Crystal & Symmetry & Case & Method & Remark & Result & experiment \\
\hline
Hf3NbSe7Te & P3m1 & - & rev-vdW-DF2 & - & near-Fermi-level density of states (DOS, window half-width ≈ 0.4 eV) 0.278 states/eV per atom & - \\
SrMnAs & P4/nmm & at 4.5 GPa & HSE06 hybrid DFT & doubtful: it relaxed to a cell whose proportions differ from the given one's by over 8% & calculated E$_{gap}$ 0.00 eV & - \\
ilmenite-type CuVO$_3$ & R-3, no. 148 & - & HSE06 hybrid DFT & - & calculated E$_{gap}$ 1.69 eV & - \\
GeCl$_3$ & R-3, no. 148 & - & CHGNet 0.3.0+D3(BJ) (machine-learned potential) & - & volume per atom 28.8 Å³ per atom & - \\
BaOsF6 & R-3m & at 10 GPa & r²SCAN+D3(BJ)-ATM & - & net magnetization 0.25 μB per atom & - \\
MgPdPtGe$_2$ & I-4m2, no. 119 & - & MACE-MPA-0 (machine-learned potential) & - & volume per atom 18.4 Å³ per atom & - \\
LiNbO3-type MgTiO$_3$ & - & under uniaxial strain of +2.25% in the [1-100] direction & MGGAC & - & hole effective mass m$_h$* harmonically averaged over directions 2.120 m_e & - \\
ZrP12 & Fm-3m & - & r²SCAN+rVV10+SOC & - & near-Fermi-level density of states (DOS, window half-width ≈ 0.4 eV) 0.788 states/eV per atom & - \\
HI3 & P21/m & - & HSE06+D3 & - & shortest center-to-vertex distance in the I coordination polyhedron 1.615 Å; maximum distance from I to its first-shell neighbors 3.393 Å & - \\
Co$_3$Ni$_5$ & Pmm2, no. 25 & - & WC & - & near-Fermi-level density of states (DOS, window half-width ≈ 0.2 eV) 1.252 states/eV per atom; degree of spin polarisation around E$_F$ -75.15 %; highest spin magnetic moment among all atomic sites 1.701 Bohr magnetons & - \\
Y$_3$Pd$_2$Zn$_4$ & C2/m, no. 12 & - & DFT (PBEsol) & - & formation energy -0.59 eV/atom & - \\
Pb$_2$KCuS$_2$F$_2$ & P-4m2, no. 115 & - & HSE06 hybrid DFT & - & electron effective mass 0.47 m_e & - \\
Fe4 Si4 U1 & I4/m & +3.6% biaxial strain in the (001) plane & HISS & not the ground state & net magnetization 0.66 μB per atom & - \\
CsCl-type SrTe & Pm-3m, no. 221 & P = 3 GPa & M06-SX & - & calculated smallest direct gap 0.953 eV; hole effective mass m$_h$* harmonically averaged over directions 0.252 m_e; median ħω of optical transitions 5.646 eV & SrTe (Fm-3m) at ambient pressure: smallest direct gap = 3.6 eV (optical spectroscopy) \\
HgCd$_3$S$_3$Te & P3m1, no. 156 & with the lattice vectors of HgMg$_3$S$_3$Te & DFT (PBEsol) & - & G$_{VRH}$ 11.56 GPa; polycrystalline Young's modulus (Hill) 32.85 GPa; single-crystal elastic constant C11 88.22 GPa; single-crystal elastic constant C12 65.26 GPa; single-crystal elastic constant C13 56.30 GPa; single-crystal elastic constant C33 95.07 GPa & - \\
TiFeCoAl & F-43m, no. 216 & - & HSE06 hybrid DFT & - & calculated smallest direct gap 1.436 eV & - \\
BaSr$_4$La & Amm2, no. 38 & - & PET-OMat-S (machine-learned potential) & without LO-TO splitting & highest Γ-point phonon frequency 95 cm^-1 & - \\
CaSnSeO$_6$ & P312, no. 149 & - & DFT (PBEsol) & - & hole effective mass m$_h$* harmonically averaged over directions 3.743 m_e; G$_{VRH}$ 53.32 GPa; polycrystalline Young's modulus (Hill) 137.3 GPa; single-crystal elastic constant C11 249.0 GPa; single-crystal elastic constant C12 118.7 GPa & - \\
AlB2-type NbB$_2$ & P6/mmm, no. 191 & +1.2% biaxial strain parallel to (10-10) & MACE-MPA-0 (machine-learned potential) & - & strain energy 4.848 meV per atom; ⟨σ$_∥$⟩ (tension positive) 6.698 GPa & - \\
Ti$_2$SnPtS$_8$ & P3m1, no. 156 & - & rev-vdW-DF2 & - & formation energy -0.96 eV/atom & - \\
BaMgAg$_2$Nb$_2$O$_8$ & P-3, no. 147 & with the lattice vectors of BaMgAg$_2$As$_2$O$_8$ & r2SCAN meta-GGA & - & calculated E$_{gap}$ 3.00 eV & - \\
Cu$_3$AlGa$_2$Te$_6$ & Cm, no. 8 & ordered Cm structure with 53% unlike-atom pairs & HSE06 hybrid DFT & doubtful: it includes the strain energy of another functional's geometry & relative energy vs. P31m ordering -55.58 meV per atom & - \\
FeRu$_3$ & I4/mmm, no. 139 & - & DFT-LDA & not the ground state & calculated E$_{gap}$ 0.00 eV & - \\
V2MoO6 & P-31m & - & CHGNet 0.3.0 (machine-learned potential) & - & volume per atom 10.7 Å³ per atom & - \\